Simulation summary

According to MACE-MPA-0 (machine-learned potential), Mn substituting for Cr in Y2CrMoCSi2 [Cm] (1 in 4) has a substitutional energy of -0.20 eV.
At the DFT-LDA level, a MoFe2Pt3(110) slab [P4/mmm, tetragonal] (d_slab = 3.8 Å) shows a vacuum work function of 5.00 eV.
According to HLE16, Ge substituting for Ni in Ba3NiO4 [R-3c] (1 in 4) has a net μ_spin per cell of 6 μ_B and a largest local spin magnetic moment μ_spin of 1.244 μ_B.
According to HSE06 hybrid DFT, neutral P_Pt (site 1 of 4) in Ca2HfPt7P3 [I-4m2, tetragonal] (26-site supercell) has a density of electronic states g(E) within roughly 0.4 eV on either side of the Fermi level of 0.337 states/eV per atom.
At the LDA+SOC level, an UN2(111) slab [Fm-3m, cubic] (d_slab = 18.1 Å) shows a computed lowest direct bandgap of 0.788 eV.
According to PET-MAD-S 1.6 (machine-learned potential), Nb3Hg2 [I4/mmm, tetragonal] has a bulk modulus B0 of 120 GPa.
According to r2SCAN+rVV10, a CoIn6Bi2(10-10) slab [P-62m, hexagonal] (d_slab = 6.9 Å) (remark: doubtful) has a density of electronic states g(E) within roughly 0.2 eV on either side of the Fermi level of 0.589 states/eV per atom.
According to HSE06 hybrid DFT, a (001) film of NiCuTe (about 12 Å thick (on the ordered crystal's own axes), with Ag for the outermost Cu) has a computed band-gap energy of 0.00 eV.
According to HSE06+D3, a sheet of RhPCl2 [P3m1, trigonal] (2-layer stack) (remark: doubtful) has an electron affinity (EA) of 5.38 eV.
At the HSE06 hybrid DFT level, a neutral Zn vacancy (next to 2 Mg, 1 Ni and 9 Zn) in MgNiZn11 [P-1] (26-atom cell) shows a density of electronic states g(E) within roughly 0.4 eV on either side of the Fermi level of 0.244 states/eV per atom.
According to rev-vdW-DF2, neutral v_Sb (site 2 of 2) in GeSb2Se4 [R3m, rhombohedral] (pure-element reservoirs, 28-atom supercell) has an E_form of 1.06 eV.
At the r2SCAN meta-GGA level, neutral v_Zn (6-fold site) in Zn13Al2 [R-3m, rhombohedral] (30-atom simulation cell, Al-rich chemical potentials) shows an E_form of 0.67 eV.
According to DFT (PBEsol), the (10-10) surface of La3Bi2Se [P-3m1] (15.7 Å film) has an average nearest-neighbor distance of 3.071 Å, a film thickness (nucleus to nucleus) of 14.46 Å and a shortest interatomic distance d_min of 2.822 Å.
According to optB86b-vdW, a sheet of Hf2ZrSnS8 [C2/m, monoclinic] (3-layer stack) has an IP of 6.64 eV.
At the r2SCAN meta-GGA level, Fe3Ni4 [Immm] shows an E_form of -0.09 eV per atom.
According to DFT (PBEsol), HfNiAl [P-62m, hexagonal] has a computed band-gap energy of 0.00 eV.
According to DFT (PBEsol), MgBeHg4S6 [Cm, monoclinic] has a CBM effective mass of 0.11 m_0.
According to r2SCAN meta-GGA, Se_Te in Cs6OTe2 [P-3, trigonal] (substitution level 1/6) has a lattice parameter along the a axis of 8.209 Å, a c lattice constant of 6.562 Å, an average distance from the impurity site to the 12 nearest atoms of 4.011 Å and a relative variation of the volume per atom of -1.607 %.
At the DFT-LDA level, a 1T-PdSe2(11-20) slab (d_slab = 5.6 Å) shows a vacuum work function of 5.62 eV. In experiments on PdSe2 (puckered pentagonal layered, Pbca), the work function is 4.88 eV (film, 20 layers, Kelvin probe force microscopy).
According to r2SCAN meta-GGA, W_Zn in ilmenite-type ZnSnO3 (substitution level 1/8) has a lattice parameter along the a axis of 5.338 Å, a c lattice constant of 14.22 Å, an average distance from the impurity site to the 6 nearest atoms of 2.045 Å and a relative variation of the volume per atom of 2.667 %.
According to HSE06+D3(BJ), neutral v_S (site 1 of 3) in ordered ZrS1.5Te0.5 [C2/m, monoclinic] (36-site supercell) has a computed max. energy gap near EF of 0.526 eV and a computed occupied-unoccupied gap of 0.000 eV.
According to mBEEF, a Mg2Pd3Sb(11-20) slab [P-3m1, trigonal] (d_slab = 9.1 Å) has a vacuum work function of 4.24 eV.
At the BEEF-vdW level, a LuCuAl(10-10) slab [P-62m, hexagonal] (d_slab = 6.0 Å) shows a vacuum work function of 3.50 eV.
At the HSE06 hybrid DFT level, Ru2O5 [C2/c, monoclinic] shows a density of electronic states g(E) within roughly 0.4 eV on either side of the Fermi level of 0.420 states/eV per atom.
According to r2SCAN meta-GGA, Ni_Pd (site 1 of 4) in Pd9CuSn2 [P4/mmm, tetragonal] (substitution level 1/18) has a density of electronic states g(E) within roughly 0.4 eV on either side of the Fermi level of 0.674 states/eV per atom, a spin polarisation of the electronic states near the Fermi level of -14.88 %, a net μ_spin per cell of 1.992 μ_B and a largest local spin magnetic moment μ_spin of 1.095 μ_B.
At the r2SCAN+SOC level, SrMnIrP2 [I-4m2] shows a density of electronic states g(E) within roughly 0.2 eV on either side of the Fermi level of 0.509 states/eV per atom.
At the BEEF-vdW level, Pt_Pd in Pd3In7 [Im-3m, cubic] (substitution level 1/12) (remark: doubtful: it includes the strain energy of another functional's geometry) shows a substitutional energy of -0.11 eV.
At the DFT (PBEsol) level, Ru substituting for Zr in monoclinic ZrO2 [P21/c] (12.5% Ru) shows a net μ_spin per cell of 2 μ_B and a largest local spin magnetic moment μ_spin of 1.170 μ_B.
At the HSE06 hybrid DFT level, neutral v_Sn in Y6GaSn2 [P-62m, hexagonal] (27-site supercell) shows a density of electronic states g(E) within roughly 0.4 eV on either side of the Fermi level of 0.974 states/eV per atom.
At the PET-OMat-S (machine-learned potential) level, neutral v_Sn (site 1 of 2) in PbSn4Te5 [C2/m, monoclinic] (pure-element reservoirs, 30-atom supercell) shows an E_form of 0.48 eV.
At the SG4 level, neutral Y_i in YB [R-3m, rhombohedral] (28-atom simulation cell, B-rich chemical potentials) (remark: doubtful: it includes the strain energy of another functional's geometry) shows an E_form of 5.01 eV.
According to HSE06 hybrid DFT, Sb_In in CuAu-ordered CuInS2 [P-4m2, tetragonal] (6.25% Sb doping) (remark: doubtful: the k-points may have missed a band edge, or a crossing of bands) has a computed max. energy gap near EF of 1.383 eV and a computed occupied-unoccupied gap of 1.383 eV. In the lab, undoped CuInS2 (chalcopyrite) shows a band gap of 1.5 eV (direct, rounded value).